ordered Ga<sub>0.4</sub>Al<sub>0.6</sub>As (11-20) surface in Cm, 6.0 Å thick film by SCAN → calculated band gap 0.55 eV
ordered Ca<sub>3</sub>Si<sub>0.75</sub>Ge<sub>0.25</sub>O in Pmm2 by rSCAN → calculated band gap 0.28 eV
ordered Ta<sub>0.4</sub>Nb<sub>0.6</sub>N (100) surface in C2, 15.5 Å thick film by DFT (PBE) → work function 3.21 eV
ScLi in P4/nmm by MACE-MPA-0 (machine-learned potential) → formation energy 0.07 eV/atom
ordered Ge<sub>0.3</sub>Si<sub>0.7</sub> in C2, neutral point defect Ge<sub>Si</sub> (site 3 of 4), germanium-rich, 30 atoms/cell by DFT (PBE) → formation energy 0.04 eV
BN in Fmm2, sheet, 2 layers by non-SCC DFTB+LJ (tight binding) → electron effective mass 0.52 m_e
Cs4Cl3Br in Pmmm, Se substituting for Br, 1 in 4 by DFT-LDA → net spin moment of the cell 1.001 μB
InSb<sub>3</sub>Te<sub>6</sub> in R3m, point defect I<sub>Te</sub> (site 2 of 6), substituted fraction x = 1/24 by PBE+D3(BJ) (remark: doubtful) → density of states within about 0.4 eV of the Fermi level 0.235 states/eV per atom
sodium plumbite (Na<sub>2</sub>PbO<sub>2</sub>) in P2<sub>1</sub>2<sub>1</sub>2<sub>1</sub>, (010) surface plane, 6.8 Å thick film by r2SCAN meta-GGA → calculated band gap 1.70 eV
AlSc<sub>5</sub>N<sub>6</sub> in P2/m by DFT (PBEsol) → volume 10.7 Å³/atom
calcium digermanide (CaGe<sub>2</sub>) in P6<sub>3</sub>mc, (11-20) surface plane, 4.0 Å thick film by DFT (PBE) (remark: doubtful: it includes the strain energy of another functional's geometry) → surface energy 0.72 J/m2
wurtzite-derived zinc silicon nitride by DFT (PBE) → lattice constant a 5.283 Å, lattice constant b 6.310 Å, lattice constant c 5.072 Å, density 4.772 g/cm³, mean distance to the nearest neighbour 1.828 Å, mean distance from Zn to its 4 nearest neighbours 2.067 Å [measured: a = 5.246, b = 6.28, c = 5.022 Å (powder XRD, on the paper's own axes)]
AgZr<sub>2</sub> in I4/mmm by r2SCAN meta-GGA → calculated band gap 0.00 eV
ordered Ta<sub>0.5</sub>Nb<sub>0.5</sub>Co<sub>2</sub> in F-43m, point defect Fe<sub>Co</sub>, substituted fraction x = 1/16 by DFT (PBEsol) → substitution energy 0.01 eV
titanium orthosilicate (TiSiO<sub>4</sub>) in C2, point defect Ga<sub>Si</sub>, substituted fraction x = 1/6 by DFT (PBEsol) (remark: doubtful: the moment doesn't fit the electron count, so bands are partly filled on this k-mesh) → net spin moment of the cell 0.779 μB, largest spin moment on one atom 0.121 μB
tetragonal zirconium trialuminide (100) surface, 4.0 Å thick film by MS2 (remark: doubtful: it includes the strain energy of another functional's geometry) → surface energy 1.82 J/m2
GaAl<sub>5</sub>Se<sub>6</sub>, sheet by optB86b-vdW (remark: doubtful) → electron affinity 3.80 eV
GeBi<sub>2</sub>Se<sub>2</sub>Te<sub>2</sub> in R3m by rev-vdW-DF2 → volume 29.9 Å³/atom
ordered Mg<sub>0.5</sub>Cd<sub>0.25</sub>Zn<sub>0.25</sub>O in Pmm2 by DFT (PBEsol) → formation energy -1.93 eV/atom
Al<sub>2</sub>InN<sub>3</sub> in P3m1, neutral point defect V<sub>N</sub> (site 3 of 6), supercell size: 36 atoms, reference: pure elements by PET-OMat-S (machine-learned potential) → formation energy 0.20 eV
MgBaC<sub>2</sub>O<sub>6</sub> (11-20) surface in R-3m, 7.5 Å thick film by MACE-MPA-0 (machine-learned potential) → surface energy 0.84 J/m2
ordered In<sub>0.5</sub>Ga<sub>0.5</sub>S<sub>0.25</sub>Se<sub>0.75</sub> in P3m1, point defect Cd<sub>Ga</sub> (next to 1 Ga and 3 Se), substituted fraction x = 1/8 by PBE+D3(BJ) → substitution energy 0.97 eV
PdSeS (100) surface in Pca2<sub>1</sub>, 5.8 Å thick film by DFT (PBEsol) → mean distance to the nearest neighbour 2.279 Å, distance between the film's outermost nuclei 4.570 Å, shortest distance between two atoms 2.277 Å
ordered Ta<sub>0.5</sub>Nb<sub>0.5</sub>As<sub>0.5</sub>P<sub>0.5</sub> (010) surface in Imm2, 5.1 Å thick film by DFT-LDA (remark: doubtful: it includes the strain energy of another functional's geometry) → surface energy 2.96 J/m2